DFT (r2SCAN) run on GaAl6BN8 (space group F-43m), 3 GPa finished: lattice constant a = 8.572 Å, density = 3.738 g/cm³, mean distance to the nearest neighbour = 1.800 Å, shortest distance from Ga to its first shell of neighbours = 1.895 Å, longest distance from Ga to its first shell of neighbours = 1.895 Å, change in volume = -1.316 %
DFT (r2SCAN) run on BaPdSi3 (space group I4mm) finished: lattice constant a = 4.408 Å, lattice constant c = 10.27 Å, density = 5.462 g/cm³, mean distance to the nearest neighbour = 2.661 Å [measured: a = 4.396 Å (X-ray powder diffraction)]
hybrid DFT (HSE06) run on MgBi4O8 (space group P-1), -2% (001) biaxial strain finished: lattice constant a = 6.147 Å, lattice constant b = 6.122 Å, lattice constant c = 6.529 Å, density = 8.498 g/cm³, mean distance to the nearest neighbour = 2.121 Å, shortest distance from O to its first shell of neighbours = 2.061 Å
hybrid DFT (HSE06) run on RbNa2Sc3Se6 (space group Cm) finished: lattice constant a = 6.842 Å, lattice constant b = 11.85 Å, lattice constant c = 7.789 Å, density = 4.072 g/cm³, mean distance to the nearest neighbour = 2.803 Å, β of the conventional cell = 107.0 °
DFT (r2SCAN) run on CoNi3Cu2Sn2 (space group Fmmm), 1.5 GPa finished: lattice constant a = 7.061 Å, lattice constant b = 7.578 Å, lattice constant c = 7.629 Å, density = 9.755 g/cm³, mean distance to the nearest neighbour = 2.589 Å, shortest distance from Ni to its first shell of neighbours = 2.589 Å
DFT (r2SCAN) run on C54 TiSi2 (space group Fddd), +1.2% uniaxial strain along [001] finished: lattice constant a = 4.762 Å, lattice constant b = 8.213 Å, lattice constant c = 8.635 Å, density = 4.093 g/cm³, mean distance to the nearest neighbour = 2.549 Å, shortest distance from Ti to its first shell of neighbours = 2.570 Å [measured: TiSi2 (Fddd): a = 4.8, b = 8.268, c = 8.552 Å (diffraction, on the paper's own axes); unstrained TiSi2 (C54, Fddd): density = 4.04 g/cm³]
DFT (r2SCAN) run on ZrGa2-type TiAl2, -2% (100) biaxial strain finished: lattice constant a = 3.963 Å, lattice constant b = 11.83 Å, lattice constant c = 3.911 Å, density = 3.688 g/cm³, mean distance to the nearest neighbour = 2.699 Å, shortest distance from Al to its first shell of neighbours = 2.692 Å [measured: TiAl2 (Cmmm): a = 3.959, b = 12.094 Å (diffraction, on the paper's own axes); unstrained TiAl2 (I41/amd): density = 3.512 g/cm³ (X-ray density)]
r2SCAN+D3(BJ) run on LaY3TeSe3At4 (space group Cm) (remark: doubtful: the cells may differ in a second way, such as a distortion that only some of them made, so their differences needn't come from the stated change) finished: lattice constant a = 22.69 Å, lattice constant b = 4.574 Å, lattice constant c = 8.679 Å, β of the conventional cell = 95.26 °